* cubic caesium tin chloride [Pm-3m], cell and ions relaxed in r2SCAN+rVV10: r2SCAN with spin-orbit coupling computed band gap 0.49 eV; vs experiment: optical gap 2.83 eV (at room temperature, by diffuse reflectance, on a powder)
* rutile-type nickelous fluoride: RPBE computed band gap 1.42 eV; vs experiment: band gap 9.0 eV
* orthorhombic EuBiW2O9 [Pnma]: r2SCANh computed band gap 1.77 eV
* monoclinic Tl2Hg3S4 [C2/c], cell and ions relaxed in r2SCAN+rVV10: B3LYP (remark: it relaxed far from the starting structure) computed band gap 2.69 eV; vs experiment: optical gap 2.05 eV (at an unstated temperature)
* rhombohedral Zn2In2S5 [R3m], cell and ions relaxed in r2SCAN+rVV10: an optimally tuned hybrid with spin-orbit coupling computed band gap 1.19 eV; vs experiment: band gap 2.62 eV (IIIa, 300 K, direct, E perpendicular to c, reflection)
* CsCl-type thallium monoiodide: HSE06 computed band gap 2.43 eV; vs experiment: TlI (Cmcm): band gap 2.8 eV
* Ba2BiInSe5 [Cmc21], on the r2SCAN+rVV10 structure: CAM-B3LYP computed band gap 4.16 eV; vs experiment: band gap 1.4 eV
* orthorhombic LuFeO3, lattice parameters and atomic positions from r2SCAN+U: B3LYP computed band gap 3.57 eV; vs experiment: optical gap 2.06 eV (orthorhombic perovskite, powder, direct-transition Tauc fit, UV-vis absorbance)
* CdI2-type GeI2 [P-3m1], on the r2SCAN+rVV10 structure: HSE06 with spin-orbit coupling computed band gap 2.43 eV; vs experiment: band gap 2.59 eV (optical measurement)
* kesterite copper zinc tin sulphide: BEEF-vdW computed band gap 0.12 eV
* monoclinic Ba2TiO4 (dibarium titanate) [P21/c]: vdW-DF-cx computed band gap 4.31 eV
* Tm2S3 [Ia-3]: B3LYP (remark: 4f levels left out) computed band gap 3.71 eV; vs experiment: Tm2S3 (cubic): band gap 2.43 eV
* diopside (calcium magnesium disilicate) [C2/c]: HSEsol computed band gap 7.03 eV
* tetragonal Li2B4O7 (LB4) [I41cd]: revPBE+D3 computed band gap 6.47 eV; vs experiment: optical gap 7.3 eV (absorption edge)
* scheelite-type BaMoO4 [I41/a], on the r2SCAN structure: G0W0@r2SCAN computed band gap 6.57 eV; vs experiment: optical gap 4.3 eV (scheelite, powder, solid-state synthesis at 900 C, crystallite size 154 nm, UV-Vis absorption)
* cubic TiBr4 (titanium(IV) bromide) [Pa-3]: LDA computed band gap 2.60 eV